Simulation summary

When orthorhombic V₂CoNiSiGe in I2₁2₁2₁ is calculated with PBE, the volume is 14 Å³ per atom.
When K2Sn2CTe in P3m1 is calculated with PBEsol, the volume is 27 Å³ per atom.
When monoclinic ordered Sb₂Se₁.₅Te₁.₅ in P2/m is calculated with rev-vdW-DF2, the volume is 30 Å³ per atom.
When ferroelectric lithium niobate in R3c is calculated with PET-OMat-S+D3(BJ) (machine-learned potential), the volume is 11 Å³ per atom. In the lab, it shows a volume of 10.62 Å³/atom (293 K, diffraction).
When monoclinic Pd₄AgCuIn₂ in Pm is calculated with r2SCAN, the volume is 16 Å³ per atom.
We ran PBE+D3(BJ) on Sn2S3Se in P21/m and found that its volume is 23 Å³ per atom.
We ran PBE+D3(BJ) on CdHg3I5Br3 in Pmm2 and found that its volume is 38 Å³ per atom.
We ran GFN1-xTB (tight binding) on cubic ordered AlAs₀.₇₅P₀.₂₅ in P4̄3m and found that its volume is 22 Å³ per atom.